Calculated properties

1. TiNb3Ru8Al4 (R-3m, No. 166), +1.2% biaxial strain in the (0001) plane: GGA-PBEsol lattice parameter along the a axis 4.366 angstrom, unit-cell parameter c 41.83 angstrom, theoretical density 8.967 g/cm3, nearest-neighbor distance averaged over all atoms 2.599 angstrom, d_min(Ru–first shell) 2.570 angstrom, longest center-to-vertex distance in the Ru coordination polyhedron 2.679 angstrom
2. BaSrHf2O6 (Amm2, No. 38): GGA-PBE (remark: doubtful: it includes the strain energy of another functional's geometry) ΔHf -3.41 eV atom⁻¹
3. V2FeSi (Fm-3m, No. 225): GGA-PBE (remark: not the ground state) V/N 12.6 Å³/atom
4. Mo3ReS4Se4 (P3m1): PBE+D3(BJ) V/N 18.2 Å³/atom
5. Ni2Cu5 (C2/m, No. 12): GGA-PBEsol calculated E_gap 0.00 eV
6. Cd2SeSO8 (Amm2, No. 38): GGA-PBEsol average electron effective mass 0.41 mₑ
7. Nb2S3Se (R3m, No. 160): PBE+D3(BJ) V/N 19.1 Å³/atom
8. CuCo2Ni (I4/mmm): SevenNet-l3i5 (machine-learned potential) lowest q = 0 optical phonon frequency ν_opt (minus sign if imaginary) 185.6 cm^-1
9. hafnium disulfide, free-standing 2D crystal: LDA CBM depth below vacuum 5.41 eV
10. HfZrSi2O8 (I-4m2, No. 119), +2% uniaxial strain along [001]: HSE06@PBE calculated E_gap 6.77 eV
11. GaTaTe4 (P2/m, No. 10): PBE+D3(BJ) theoretical density 7.754 g/cm3, nearest-neighbor distance averaged over all atoms 2.780 angstrom, lattice parameter along the a axis 6.243 angstrom, b-axis lattice constant 3.652 angstrom, unit-cell parameter c 7.154 angstrom, angle β between the conventional lattice vectors a and c 92.07 °
12. BaZrO2I2 (P4mm): SevenNet-0+D3(BJ) (machine-learned potential) B0 35 GPa
13. Ba2AlSbO6 (P4/mmm, No. 123): MACE-MPA-0 (machine-learned potential) ΔHf -2.52 eV atom⁻¹
14. CaSn2Pb (P4/mmm): GGA-PBE V/N 28.4 Å³/atom
15. CoPt2NiGe4 (Pm, No. 6): LDA DOS near EF (about ±0.2 eV) 0.387 states/eV per atom
16. W2CoPt (Pmm2, No. 25): r²SCAN ΔHf 0.02 eV atom⁻¹
17. BaCaSn2O6 (Fm-3m): HSE06@PBE calculated E_gap 2.49 eV
18. W3SnS7Se (P3m1, No. 156): rev-vdW-DF2 ΔHf -0.65 eV atom⁻¹
19. GeSi2N4 (Pm, No. 6), +3% uniaxial strain along [010]: PET-OMAD-S (machine-learned potential) V/N 11.3 Å³/atom
20. silver telluride (Cmce, No. 64): PET-OMAD-S (machine-learned potential) V/N 22.8 Å³/atom [experiment: Ag2Te (P21/c): volume 22.58 Å³/atom (295 K, diffraction)]
21. sodium chloride, -3% uniaxial strain along [111]: PBE+D3 calculated Eg^dir 5.013 eV [experiment: unstrained NaCl (Fm-3m): band gap 8.97 eV]
22. hexagonal close-packed thallium, at 4.5 GPa: GGA-PBE (remark: doubtful: the k-mesh, or the interpolation on it, may be too coarse) lattice parameter along the a axis 3.448 angstrom, unit-cell parameter c 5.355 angstrom, nearest-neighbor distance averaged over all atoms 3.336 angstrom, d_min(Tl–first shell) 3.336 angstrom, longest center-to-vertex distance in the Tl coordination polyhedron 3.448 angstrom [experiment: Tl (α, hexagonal, P63/mmc) at ambient pressure: a = 3.456, c = 5.525 Å]
23. Cd2TiSnO6 (R3, No. 146), +1.6% biaxial strain in the (0001) plane: r²SCAN ε⊥ (normal to the (0001) plane) -1.649 %
24. Ta3VO8 (P2/m, No. 10), -2% biaxial strain in the (001) plane: GGA-PBE lattice parameter along the a axis 4.737 angstrom, b-axis lattice constant 2.940 angstrom, unit-cell parameter c 9.931 angstrom, theoretical density 8.666 g/cm3, nearest-neighbor distance averaged over all atoms 1.987 angstrom, d_min(Ta–first shell) 1.913 angstrom
25. AgCuAl3 (P3m1): PET-OMat-S (machine-learned potential) B0 88 GPa
26. lanthanum tantalate (Cmc2_1, No. 36): SevenNet-0 (machine-learned potential) V/N 14.1 Å³/atom [experiment: volume 13.70 Å³/atom (diffraction)]
27. Pb2BiTaO6 (P4/mmm, No. 123): GGA-PBE theoretical density 9.549 g/cm3, nearest-neighbor distance averaged over all atoms 2.244 angstrom, lattice parameter along the a axis 4.273 angstrom, unit-cell parameter c 8.577 angstrom, avg. NN distance at the Pb site (12 neighbors) 3.030 angstrom
28. tetragonal sodium niobate (P4/mbm, No. 127): GGA-PBE ΔHf -2.51 eV atom⁻¹ [experiment: NaNbO3 (Pbcm): formation enthalpy -1315.9 kJ/mol (298 K)]
29. CdMg3S2Te2 (Cmm2, No. 35): SevenNet-0 (machine-learned potential) G_VRH 13.67 GPa, VRH Young's modulus 36.89 GPa, polycrystalline Poisson's ratio ν (Hill average) 0.349, polycrystalline longitudinal sound velocity 4.028 km s⁻¹, speed of sound (shear waves, polycrystal) 1.938 km s⁻¹, θD from the mean sound velocity 211.7 K
30. SrCaTi2O6 (P4mm, No. 99), +3.6% biaxial strain in the (001) plane, other dimensions held: PW91 calculated E_gap 1.75 eV
31. TaTiRu3Co3 (P4mm, No. 99), -1% biaxial strain in the (001) plane: r²SCAN V/N 12.8 Å³/atom
32. Lu2CoIn3 (P63/mmc), +2.4% uniaxial strain along [0001], other dimensions held: GGA-PBEsol DOS near EF (about ±0.4 eV) 0.704 states/eV per atom, DOS spin polarization near EF 0.94 %, largest local magnetic moment (spin contribution) 0.299 μ_B, strain energy Es 6.102 meV atom⁻¹, uniaxial stress (tension positive) 3.949 GPa